DFT results

| formula | symmetry | system | theory | remark | result | lab value |
|---|---|---|---|---|---|---|
| monoclinic Ge₄S₂SeTe | Cm | - | RPBE | - | electron effective mass 0.24 m_0 | - |
| orthorhombic ordered Hf₀.₇₅Zr₀.₂₅O₂ | Cmmm | at 10 GPa | r2SCAN meta-GGA | doubtful | electron effective mass 0.94 m_0 | - |
| tetragonal Hf₂ZrCN₂ | I4/mmm | - | PET-OMat-S (machine-learned potential) | - | volume 12.1 Å³/atom | - |
| B2 ScAl | Pm-3m | - | DFT (PBE) | - | average DOS within approximately ±0.2 eV of the Fermi level 0.419 states/eV per atom; Voigt–Reuss–Hill shear modulus 40.15 GPa; E_Hill 102.4 GPa; stiffness matrix element C11 90.70 GPa; stiffness matrix element C12 68.54 GPa; stiffness matrix element C44 87.66 GPa | - |
| orthorhombic ordered Sc₀.₅In₀.₅N | Cmmm | - | DFT (PBE) | - | energy per atom referenced to the Amm2 atomic arrangement 6.956 meV/atom | - |
| In8SeSTe6 | Cmm2 | at 3 GPa | PET-MAD-S 1.6 (machine-learned potential) | - | volume 28.2 Å³/atom | - |
| Pt | - | - | DFT (PBE) | - | average DOS within approximately ±0.2 eV of the Fermi level 1.809 states/eV per atom; ⟨vF⟩ 4.262 10⁵ m/s; Voigt–Reuss–Hill shear modulus 64.02 GPa; E_Hill 177.3 GPa; stiffness matrix element C11 324.2 GPa; stiffness matrix element C12 223.7 GPa | shear modulus 61 GPa (fcc, commercial purity), Young's modulus 169 GPa (resonance), C11 346.7 GPa (single crystal, 300 K), C12 250.7 GPa (cubic, single crystal) |
| cubic CaAgZn₂ | Fm-3m | - | MACE-MPA-0 (machine-learned potential) | - | volume 19.8 Å³/atom | - |
| trigonal Li₅AgCl₆ | P-3m1 | -4.5% uniaxial strain along [1-100] | DFT (PBEsol) | - | volume 16.6 Å³/atom | - |
| orthorhombic V₃Os₃GeSi₂ | Ima2 | - | DFT (PBE) | - | formation energy per atom -0.28 eV per atom | - |
| WMoS₂Se₂ | - | nanosheet, +0.8% biaxial strain in its plane | r²SCAN+rVV10 | doubtful | valence band maximum below the vacuum level 5.59 eV | - |
| orthorhombic TiMnGe | Ima2 | - | DFT (PBE) | - | formation energy per atom -0.49 eV per atom | - |
| hexagonal Ta₂NbC₃ | P-6m2 | -1% uniaxial strain along [0001] | r2SCAN meta-GGA | doubtful: the k-mesh, or the interpolation on it, may be too coarse | ΔE vs. the undeformed cell 2.074 meV/atom; uniaxial stress (tension positive) -5.934 GPa | - |
| tetragonal ZrWS₈ | P422 | - | PET-OMat-S (machine-learned potential) | - | bulk modulus K 63 GPa | - |
| CdI2-type SnSe₂ | - | -1.5% uniaxial strain along [0001] | MACE-MPA-0+D3(BJ) (machine-learned potential) | - | volume 25.4 Å³/atom | unstrained SnSe2 (P-3m1): volume 25.73 Å³/atom (diffraction) |
| Ag2HfMoF12 | Cmmm | at 6 GPa | rev-vdW-DF2 | doubtful | lattice parameter b 6.757 Å; relative change in volume ΔV/V0 -16.19 % | - |